First-principles data

DFT (PBEsol) predicts that NaLiSeO4 in I-4 has an elastic constant C33 of 34.73 GPa, an elastic constant C44 of 11.32 GPa, a Poisson's ratio (Hill average) of 0.361, a longitudinal speed of sound in a polycrystal of 4.096 km/s, a transverse speed of sound in a polycrystal of 1.910 km/s and an elastic Debye temperature of 259.7 K.

DFT (PBEsol) predicts that ScNi2Cu4 in I4/mmm has an elastic constant C33 of 288.2 GPa, an elastic constant C44 of 49.59 GPa, a Poisson's ratio (Hill average) of 0.346, a longitudinal speed of sound in a polycrystal of 5.397 km/s, a transverse speed of sound in a polycrystal of 2.621 km/s and an elastic Debye temperature of 378.9 K.

DFT (PBEsol) gives BaIr2As2 in I4/mmm an elastic constant C33 of 109.7 GPa, an elastic constant C44 of 29.70 GPa, a Poisson's ratio (Hill average) of 0.293, a longitudinal speed of sound in a polycrystal of 3.846 km/s, a transverse speed of sound in a polycrystal of 2.082 km/s and an elastic Debye temperature of 251.4 K. Measurements on it find a Debye temperature of 202 K (polycrystal, calorimetric, T³ term of the heat capacity).

HSE06 hybrid DFT gives LaMo2Si2C in P4/mmm an elastic constant C33 of 313.6 GPa, an elastic constant C44 of 103.9 GPa and a Poisson's ratio (Hill average) of 0.234.

r2SCAN meta-GGA predicts that BeZnSiGeAs4 in I-4 has an elastic constant C33 of 129.0 GPa, an elastic constant C44 of 66.35 GPa, a highest zone-centre vibration of the computed cell of 508.2 cm⁻¹, a Poisson's ratio (Hill average) of 0.223, a longitudinal speed of sound in a polycrystal of 5.576 km/s and a transverse speed of sound in a polycrystal of 3.329 km/s.

DFT (PBEsol) predicts that CaIrPtSi2 in P4/nmm has an elastic constant C33 of 220.2 GPa, an elastic constant C44 of 61.51 GPa, a Poisson's ratio (Hill average) of 0.317, a longitudinal speed of sound in a polycrystal of 5.005 km/s, a transverse speed of sound in a polycrystal of 2.589 km/s and an elastic Debye temperature of 337.0 K.

r2SCAN meta-GGA gives Ga2SiSe in I-42d an elastic constant C33 of 103.8 GPa, an elastic constant C44 of 47.68 GPa, a Poisson's ratio (Hill average) of 0.253, a longitudinal speed of sound in a polycrystal of 5.112 km/s, a transverse speed of sound in a polycrystal of 2.940 km/s and an elastic Debye temperature of 341.2 K.

DFT (PBEsol) predicts that Co2AuSn4 in R-3m has an elastic constant C33 of 200.0 GPa, an elastic constant C44 of 59.83 GPa, a Poisson's ratio (Hill average) of 0.314, a longitudinal speed of sound in a polycrystal of 4.276 km/s, a transverse speed of sound in a polycrystal of 2.225 km/s and an elastic Debye temperature of 277.8 K.